{"formula": "C_B(-1,0) C_B(0,0) C_B(1,0) C_B(1,1) C_N(-1,-1) C_N(0,-1) C_N(1,0) Be_B(0,1) defect complex in hBN at strain ε = (0%, +1%)", "xc": "ΔSCF with r²SCAN", "triplet excitation energy [eV]": 2.54}
{"formula": "silicon strained by +0.08% and containing 5.7×10¹⁴ arsenic atoms per cm³", "xc": "effective-mass theory with HSE06 parameters and dopant level", "E_bind [meV]": 35.5, "r.m.s. radius [nm]": 3.05}
{"formula": "SiC: 4H-SiC with 1 B, 2 C and 1 N added, and 1 Si removed, in charge state +1, structure 82ad40", "xc": "PBEsol", "energy difference ΔE with respect to the starting configuration [eV]": -3.33}
{"formula": "CsBaInTe3", "sg": "C2/m", "xc": "LDA", "formation enthalpy [eV/atom]": -1.04}
{"formula": "brownmillerite Sr2In2O5", "sg": "Ima2", "xc": "r2SCAN", "V/N [Å3/atom]": 15.6, "measured": "volume 15.46 Å³/atom (diffraction)"}
{"formula": "double perovskite Ba2ScSbO6", "xc": "HSE06", "calculated smallest direct gap [eV]": 5.40, "measured": "band gap 4.2 eV (powder, diffuse reflectance)"}
{"formula": "LaAgC (110)", "sg": "C2/m", "xc": "r²SCAN+rVV10", "workfunction [eV]": 2.63}
{"formula": "Ba2Ca(BO3)2", "sg": "C2/m", "xc": "r²SCAN+U ΔSCF estimate, scaled to measurement (by force constants at a structure that a learned potential relaxed and DFT didn't)", "estimated E_em(Eu²⁺, 5d → 4f) [eV]": 2.70}
{"formula": "Ir3Ga2Sn2", "sg": "I4/mmm", "case": "(001) surface", "xc": "r2SCAN", "workfunction [eV]": 4.84}
{"formula": "Ba2Pt2Cu", "sg": "Cmce", "xc": "r2SCAN", "V/N [Å3/atom]": 24.9}
{"formula": "Si co-doped with Ga (10^19.7 cm⁻³) and P (10^19.3 cm⁻³) and grown at 1200 °C", "xc": "HSE (25% exact exchange in Si, 33% in Ge) defect energies with mass action", "log10 of the hole concentration in cm⁻³": 19.48, "log₁₀ solid solubility (cm⁻³)": 20.12, "supersaturation Δμ [eV]": -0.235}
{"formula": "Zr8P9Se7 (001)", "sg": "P4mm", "xc": "r²SCAN+rVV10", "surface formation energy [J m-2]": 0.33}
{"formula": "Li3LaBi2 (0001)", "sg": "P-3m1", "xc": "r²SCAN+rVV10", "IP [eV]": 3.30}
{"formula": "Nb-doped WSe2 (10^20.7 cm⁻³) grown at 1100 °C with an anion share of 0.6", "xc": "HSE06 defect energies with mass action", "remark": "an upper limit", "log10(compensating charge concentration [cm^-3])": 12}
{"formula": "Tl2OBr2Cl2", "sg": "I4/mmm", "xc": "r²SCAN+rVV10", "V/N [Å3/atom]": 27.5}
{"formula": "PtGaAl", "sg": "F-43m", "xc": "r2SCAN", "formation enthalpy [eV/atom]": -0.81}
{"formula": "BaP3", "sg": "C2/m", "xc": "r²SCAN+rVV10", "density ρ [g cm⁻³]": 3.89, "cohesion energy [eV/atom]": 4.07}
{"formula": "Ge, doped with 10^19.75 cm⁻³ Ga, grown at 750 °C", "xc": "r²SCAN", "remark": "in holes, at the solubility limit", "log₁₀ of the upper limit on doping in cm⁻³": 20.85}
{"formula": "Co2ZrGe", "sg": "Fm-3m", "xc": "r2SCAN", "density ρ [g cm⁻³]": 8.51, "energy relative to competing phases [meV/atom]": 87, "cohesion energy [eV/atom]": 5.18, "electronic DOS g(E_F) [per eV per atom]": 0.18}
{"formula": "La2RuIr", "sg": "I4/mmm", "xc": "r²SCAN+rVV10", "V/N [Å3/atom]": 22.3}
{"formula": "NbC-gated HfO2/SiO2 bilayer (2.4 nm/0.7 nm) containing 1 cap-plane Al and 1 second-plane N atoms plus 3 oxygen-plane and 4 contact-plane vacancies", "xc": "PBE", "threshold voltage [V]": 0.691, "log₁₀ of the gate dielectric leakage [A/cm²]": -9.40, "channel carrier density n_s [10¹²/cm²]": 0.348, "effective workfunction [eV]": 4.90, "W_sep [J m-2]": 8.31}
{"formula": "delafossite CuInO2", "sg": "R-3m", "xc": "HSE06", "calculated smallest direct gap [eV]": 2.67}
{"formula": "LiBiO3", "sg": "C2/m", "xc": "r²SCAN+rVV10", "energy relative to competing phases [meV/atom]": 37}
{"formula": "LaTh3N5", "sg": "P3m1", "xc": "r2SCAN", "calculated energy band gap [eV]": 1.16}